At the PET-OMAD-S (machine-learned potential) level, Zr2RuAl3 in R-3m, rhombohedral shows a mean atomic volume of 17 A^3/atom.
At the GGA-PBEsol level, MgLa2TiO6 in C2/m, monoclinic ([001] axis strained uniaxially by +1.2%) shows an energy difference ΔE with respect to the unstrained lattice of 1.413 meV/atom and a σ_uniaxial (tensile > 0) of 3.163 GPa.
According to HSE, WZrC2 in P-6 has a density of states within about 0.4 eV of the Fermi energy of 0.327 states/eV per atom.
At the GGA-PBEsol level, Mo2N in P-31m, trigonal shows an enthalpy of formation of -0.4 eV per atom. In the lab, Mo2N (phase not stated) shows a formation enthalpy of -19.5 kcal/mol (298.15 K, combustion calorimetry).
According to GGA-PBEsol, InGaSb2 in P3m1 has an enthalpy of formation of -0.1 eV per atom.
According to PET-OMat-S (machine-learned potential), GaAl2Bi3 in Pmn21, orthorhombic has a mean atomic volume of 34 A^3/atom.
At the r²SCAN level, TaNbC in P31m, trigonal shows a density of states within about 0.2 eV of the Fermi energy of 0.357 states/eV per atom.
At the LDA level, AlCu in P6/mmm, hexagonal shows a mean atomic volume of 14 A^3/atom. Experiment gives AlCu (C2/m) a volume of 14.03 Å³/atom (diffraction).
At the rSCAN level, LaPd2Al in R-3m, rhombohedral (remark: doubtful: it includes the strain energy of another functional's geometry) shows an enthalpy of formation of -0.9 eV per atom.
According to OFR2, AuAlO2 in Pna21, orthorhombic has a mean atomic volume of 15 A^3/atom.
According to HSEsol, Zr2RhGe in P21/m, monoclinic has a mean atomic volume of 18 A^3/atom.
At the r²SCAN+rVV10 level, Mo2TiS5Se in Cm (on the lattice of Hf2TiS5Se) shows a density of states within about 0.2 eV of the Fermi energy of 0.343 states/eV per atom.
At the r²SCAN level, Zr2BiSb in R3m, rhombohedral shows a mean atomic volume of 26 A^3/atom.
At the Hartree-Fock level, AgZn2GaSe4 in I-42m (-2.4% uniaxial strain along [110]) shows an energy difference ΔE with respect to the unstrained lattice of 3.145 meV/atom and a σ_uniaxial (tensile > 0) of -1.582 GPa.
According to GGA-PBEsol, Sc2InN3 in C2/m, monoclinic has a lowest Γ-point phonon frequency excluding acoustic modes (imaginary reported as negative) of 126.6 cm^-1.
According to GGA-PBEsol, Zn2SiO4-III in Pnma, orthorhombic (strained +1.5% in shear between [001] and [010]) has a lowest Γ-point phonon frequency excluding acoustic modes (imaginary reported as negative) of 65.85 cm^-1.